Calculated properties

When a two-dimensional (2D) nanosheet of trigonal Sn3GeS4Se4 (space group P3m1) (1 layer thick) is calculated with GLLB-SC, the theoretical energy gap is 1.15 eV.
We ran LAK on a neutral C-on-N antisite defect (C_N) in rhombohedral Hf2Zr2C3N (space group R3m) (relative to the pure elements, supercell of 32 atoms) (remark: doubtful: it includes the strain energy of another functional's geometry) and found that its formation energy is 1.97 eV.
We ran r²SCAN on trigonal EuZn2P2 (space group P-3m1) and found that its theoretical energy gap is 0.00 eV.
When Cd-site Mn (Mn_Cd) in hexagonal CdTe (biaxial ε∥ = +1.6% on (0001), 25% Mn) is calculated with PBEsol, the lattice parameter a is 4.642 Å, the c-axis length is 7.293 Å, the ⟨d⟩ from the doped site to its 4 NNs is 2.747 Å and the change in average atomic volume is -2.201 %.
We ran r²SCAN on monoclinic Pt6CoNiSi8 (space group Cm) and found that its mean density of states in a window of roughly ±0.4 eV centred on EF is 0.237 states/eV per atom.
We ran PBEsol on triclinic AlIn7O12 (space group P1) and found that its formation energy is -1.80 eV/atom.
When Zn2SnSiN4 (space group Pc) is calculated with HSE06+D3(BJ), the theoretical energy gap is 2.73 eV.
We ran PBEsol on a neutral Se monovacancy (V_Se) (site 1 of 2) in rhombohedral InGaAl2Se6 (space group R3) (supercell size: 30 atoms) and found that its mean outward displacement of first-shell atoms from the defect site is -0.060 Å and its largest host-atom relaxation distance is 1.148 Å.
We ran PBE+D3(BJ) on monoclinic TaZrTe2S2 (space group P2/m) and found that its formation energy is -0.97 eV/atom.
When the (110) surface of tetragonal SiO2 (space group I-4) (film 18.8 angstroms in thickness) is calculated with PBE, the ionization energy is 8.09 eV. Experimentally, SiO2 (amorphous) has an ionisation energy of 9.4 eV.
We ran rigid-ion Morse (force field) on the (100) surface of orthorhombic MgZnO2 (space group Cmmm) (film 7.9 angstroms in thickness) and found that its surface energy γ is 2.89 J/m2.
When monoclinic Mg2SiGeO6 (space group Cm) is calculated with MACE-MPA-0 (machine-learned potential), the polycrystalline shear modulus in the Voigt-Reuss-Hill approximation is 39.94 GPa, the Young's modulus (Voigt–Reuss–Hill average) is 109.5 GPa, the ω_max(Γ) of the simulation cell is 888.0 cm⁻¹, the MgGeO3–MgSiO3 mixing energy (C2/m endmembers as reference) is 7.262 meV atom⁻¹, the Poisson's ratio (Voigt–Reuss–Hill average) is 0.370 and the polycrystalline longitudinal elastic wave velocity vl is 6.880 km/s.
When AuPb2 (space group I4/mcm) is calculated with PBE, the atomic volume is 26.9 Å³/atom. As measured, AuPb2 (I4/mcm) has a volume of 25.13 Å³/atom (diffraction).
We ran PBE on a slab model of the (11-20) surface of AlBN2 (~7 Å thick, indexed on the ordered crystal's axes) and found that its ionization energy is 4.94 eV.
When AlBNP (space group P-6m2) is calculated with PBE+D3(BJ), the theoretical HOMO-LUMO gap is 0.116 eV.
When orthorhombic Zr2ScRu3P3 (space group Amm2) is calculated with PBE, the volumetric mass density is 7.535 g/cm^3, the nearest-neighbor distance averaged over all atoms is 2.545 Å, the lattice parameter a is 3.752 Å, the cell parameter along the b axis is 11.31 Å, the c-axis length is 6.478 Å and the mean interatomic distance between scandium and its 11 nearest neighbouring atoms is 2.847 Å.
When Ge-site Al (Al_Ge) (next to 5 Si, 2 Ta and 3 W) in orthorhombic TaWGe2Si2 (space group Amm2) (on 1 of 12 sublattice sites) is calculated with PBE (remark: doubtful: it includes the strain energy of another functional's geometry), the substitution energy E_sub is -0.37 eV.
When Bi substituting for Mo in BaMo6S8 (space group R-3) (8.33% Bi) is calculated with PBEsol, the mean density of states in a window of roughly ±0.4 eV centred on EF is 0.395 states/eV per atom.
We ran revTPSS on the (11-20) surface of Ga5PAs4 (space group R3m) (6.0 Å film) (remark: doubtful: it includes the strain energy of another functional's geometry) and found that its surface energy γ is 0.66 J/m2.
When TlPF6 (space group R-3m) (under -1% of biaxial strain in the (0001) plane (on the ordered crystal's own axes)) is calculated with HSE06@PBE, the theoretical largest eigenvalue gap in the neighborhood of the Fermi level is 7.106 eV and the theoretical HOMO-LUMO gap is 7.106 eV.
When a neutral Nb-on-Ta antisite defect (Nb_Ta) (site 1 of 2) in monoclinic TiTaNbO6 (space group C2/m) (supercell size: 36 atoms) is calculated with r²SCAN, the mean density of states in a window of roughly ±0.4 eV centred on EF is 0.297 states/eV per atom.
We ran LDA on orthorhombic SrTaNb2O6 (space group Amm2) and found that its lattice parameter a is 2.889 Å, its cell parameter along the b axis is 11.62 Å and its c-axis length is 7.287 Å.
When Zr2FeCo3 (space group R-3m) is calculated with PBE, the lattice parameter a is 4.971 Å and the c-axis length is 11.75 Å.
When the (110) surface of α-CuInSe2 (film 8.2 angstroms in thickness) is calculated with WC (remark: doubtful: it includes the strain energy of another functional's geometry), the surface energy γ is 0.48 J/m2.
When trigonal AlGaN2 (space group P3m1) is calculated with PBE+D3(BJ), the theoretical energy gap is 2.99 eV.
We ran PBEsol on Fe-site Cu (Cu_Fe) in tetragonal LiFeP (space group P4/nmm) (on 1 of 8 sublattice sites) and found that its mean density of states in a window of roughly ±0.4 eV centred on EF is 0.396 states/eV per atom.
We ran PBEsol on I substituting for Te in Hg3ZnTe4 (space group P-43m) (1 in 16) and found that its lattice parameter a is 6.442 Å, its ⟨d⟩ from the doped site to its 4 NNs is 3.065 Å and its change in average atomic volume is 1.837 %.
When the (010) surface of orthorhombic WCrGe2Si2 (space group Amm2) (film 9.1 angstroms in thickness) is calculated with PBEsol (remark: doubtful), the work function is 4.45 eV.
When rhombohedral Rb3Au3Sb2 (space group R-3m) is calculated with LDA, the atomic volume is 29.3 Å³/atom. When Rb3Au3Sb2 (R-3m) is measured, the volume is 32.49 Å³/atom (diffraction).
When the (100) surface of orthorhombic MgCdZnO3 (space group Imm2) (film 8.3 angstroms in thickness) is calculated with PBEsol, the ionization energy is 5.54 eV.
When the (110) surface of monoclinic W2Mo (space group C2/m) (film 9.0 angstroms in thickness) is calculated with PBE, the surface energy γ is 3.58 J/m2.
When a neutral Si monovacancy (V_Si) (next to 1 Co, 3 Ni and 1 Si) in monoclinic HfCoNiSi2 (space group C2/m) (supercell size: 30 atoms) is calculated with r²SCAN, the mean density of states in a window of roughly ±0.4 eV centred on EF is 0.593 states/eV per atom.